Q: What does DFT-PBEsol give for ScCoNi2B2 (Cccm)?
A: The V/N is 10.1 Å³/atom.

Q: What does DFT-HSE06 give for Au4TeSe5 (I4/m)?
A: The V/N is 21.2 Å³/atom.

Task: estimate the DFT-HSE06 result for Sc3AlO (No. 65).
Answer: V/N 17.0 Å³/atom

Q: What does DFT-HSE06 give for HfV2O4 (No. 74)?
A: The V/N is 10.4 Å³/atom.

Q: What does SevenNet-l3i5 (machine-learned potential) give for Ti2PtNiGe2 (No. 160)?
A: The V/N is 16.4 Å³/atom.

Task: estimate the MS1 result for Ca4SnP (No. 123).
Answer: V/N 31.6 Å³/atom

Q: What does SevenNet-l3i5 (machine-learned potential) give for AgRhS2 (No. 160)?
A: The V/N is 18.9 Å³/atom.

Q: What does DFT-r2SCAN give for ZrCu2Ge (No. 194)?
A: The V/N is 15.1 Å³/atom.

Q: What does PET-MAD-S 1.6 (machine-learned potential) give for FrLi3S2 (P-3m1)?
A: The V/N is 33.4 Å³/atom.

Q: What does DFT-r2SCAN give for Rb2KTcO4 (No. 82) (at 2.5 GPa)?
A: The V/N is 18.7 Å³/atom.

Task: estimate the TM result for Na2MgGeTe4 (No. 121).
Answer: V/N 28.4 Å³/atom

Q: What does vdW-DF2 give for MgLaAu2Zn2 (P-3m1)?
A: The V/N is 22.9 Å³/atom.

Q: What does r²SCAN+rVV10 give for Pb2SnBr6 (R-3m) (at 1 GPa)?
A: The V/N is 33.0 Å³/atom.

Q: What does r²SCAN+rVV10+SOC give for PbSn2ZnSeS3 (No. 8)?
A: The V/N is 25.4 Å³/atom.

Q: What does DFT (LDA) give for KAlTe2 (No. 140)?
A: The V/N is 29.8 Å³/atom.

Q: What does WC give for SrCu2Al (No. 194)?
A: The V/N is 20.6 Å³/atom.

Task: estimate the DFT-HSE06 result for ScNbCo4 (F-43m).
Answer: V/N 12.5 Å³/atom

Q: What does DFT-PBEsol give for Cd3Se2Te (No. 44)?
A: The V/N is 30.0 Å³/atom.

Q: What does DFT-r2SCAN give for Ti2CuAl3 (No. 10)?
A: The V/N is 15.0 Å³/atom.

Task: estimate the WC result for Hf2TiSiC4 (No. 156).
Answer: V/N 13.7 Å³/atom

Q: What does vdW-DF3-opt2 give for Sr3In4 (No. 71) (remark: doubtful: it relaxed to a cell whose proportions differ from the given one's by over 8%)?
A: The V/N is 32.0 Å³/atom.

Task: estimate the DFT-r2SCAN result for Ga5N2As2Sb (R3m) (-1% biaxial strain in the (0001) plane).
Answer: V/N 18.7 Å³/atom

Q: What does DFT-r2SCAN give for V3Ru (Immm)?
A: The V/N is 13.2 Å³/atom.

Task: estimate the r²SCAN+D3(BJ) result for orthorhombic SiS2 (Ibam).
Answer: V/N 24.1 Å³/atom
As measured, it has a volume of 24.96 Å³/atom (diffraction).